DFT results

When β-LiAl (Fd-3m) (+2% biaxial strain in the (111) plane, other dimensions held) is calculated with PBE (remark: without LO-TO splitting), the ω_max(Γ) is 381 cm^-1.
When B20 FeSi (at 4 GPa) is calculated with PBE (remark: without LO-TO splitting), the ω_max(Γ) is 478 cm^-1. Measurements on FeSi (cubic B20, P213) at ambient pressure find a highest zone-centre phonon of 454 cm⁻¹ (single crystal, 4 K, far-infrared reflectivity).
We ran PBE on AlBNAs (No. 160) (-1.5% biaxial strain in the (0001) plane) (remark: without LO-TO splitting) and found that its ω_max(Γ) is 848 cm^-1.
When a 2D form of MoS2 is calculated with PET-OMAD-S (machine-learned potential) (remark: without LO-TO splitting), the ω_max(Γ) is 462 cm^-1.
We ran PBEsol on InSbPAs (Pmm2) (on the lattice of InGaPAs) (remark: without LO-TO splitting) and found that its ω_max(Γ) is 355 cm^-1.
We ran PBE on rhombohedral BaTiO3 (R3m) (-1.5% uniaxial strain along [0001], other dimensions held) (remark: without LO-TO splitting) and found that its ω_max(Γ) is 524 cm^-1. When unstrained BaTiO3 (R3m) is measured, the highest zone-centre phonon is 522 cm⁻¹ (single crystal, Raman scattering).
We ran rVV10 on NbN (Fm-3m) (at 8 GPa) (remark: without LO-TO splitting) and found that its ω_max(Γ) is 394 cm^-1.
We ran PET-OMat-S (machine-learned potential) on Li3PS4 (I-42m) (+1% uniaxial strain along [110]) (remark: without LO-TO splitting) and found that its ω_max(Γ) is 515 cm^-1.
We ran SevenNet-0 (machine-learned potential) on CoPdGeSi (Pmn21) (remark: doubtful: it relaxed to a cell whose proportions differ from the given one's by over 8%; without LO-TO splitting) and found that its ω_max(Γ) is 374 cm^-1.
When CoAl3 (No. 221) (+1.2% uniaxial strain along [111]) is calculated with EAM (force field) (remark: without LO-TO splitting), the ω_max(Γ) is 379 cm^-1.
We ran SevenNet-0 (machine-learned potential) on SiZrO4 (No. 65) (remark: without LO-TO splitting) and found that its ω_max(Γ) is 828 cm^-1. In the lab, SiZrO4 (zircon, tetragonal, I41/amd) shows a highest zone-centre phonon of 1008 cm⁻¹ (Raman spectroscopy).
When BaTiTe2H2 (No. 25) (+1.5% biaxial strain in the (100) plane) is calculated with PBE (remark: without LO-TO splitting), the ω_max(Γ) is 1270 cm^-1.
We ran PET-OMat-S (machine-learned potential) on HfWN2 (P3m1) (remark: without LO-TO splitting) and found that its ω_max(Γ) is 569 cm^-1.
We ran SevenNet-0 (machine-learned potential) on Ag2Li2Ta3NbO12 (No. 146) (remark: without LO-TO splitting) and found that its ω_max(Γ) is 890 cm^-1.
We ran MACE-MPA-0+D3(BJ) (machine-learned potential) on aktashite (Cu6Hg3As4S12) (+1.5% uniaxial strain along [0001]) (remark: without LO-TO splitting) and found that its ω_max(Γ) is 355 cm^-1.
When CsCdI2Br (Pmmm) (+1.2% uniaxial strain along [010]) is calculated with LDA (remark: without LO-TO splitting), the ω_max(Γ) is 154 cm^-1.
We ran PET-OMat-S (machine-learned potential) on CoV2RuO6 (R3) (remark: without LO-TO splitting) and found that its ω_max(Γ) is 561 cm^-1.
When Cd3MgS2Se2 (No. 35) is calculated with MACE-MPA-0+D3(BJ) (machine-learned potential) (remark: without LO-TO splitting), the ω_max(Γ) is 318 cm^-1.
When a 2D form of Ga2Se2Te (on the lattice of Sb2Se2Te) is calculated with PBE (remark: without LO-TO splitting), the ω_max(Γ) is 187 cm^-1.
We ran revPBE+D3 on LaCl3 (P63/m) (on the lattice of LaBr3) (remark: without LO-TO splitting) and found that its ω_max(Γ) is 219 cm^-1.
We ran PBE on Sc2GaAlN4 (No. 160) (at 6 GPa) (remark: without LO-TO splitting) and found that its ω_max(Γ) is 709 cm^-1.
When BiAlPAs (No. 156) is calculated with PET-OMat-S (machine-learned potential) (remark: without LO-TO splitting), the ω_max(Γ) is 423 cm^-1.
We ran PET-MAD-S 1.6 (machine-learned potential) on wurtzite InAs (No. 186) (remark: without LO-TO splitting) and found that its ω_max(Γ) is 210 cm^-1. In experiments on InAs (P63mc), the highest zone-centre phonon is 217.2 cm⁻¹ (nanostructure, 78 K, Raman scattering).
When AlN (-2.4% biaxial strain in the (10-10) plane) is calculated with PBE (remark: without LO-TO splitting), the ω_max(Γ) is 736 cm^-1. As measured, AlN (F-43m) has a highest zone-centre phonon of 646 cm⁻¹ (film, infrared spectroscopic ellipsometry).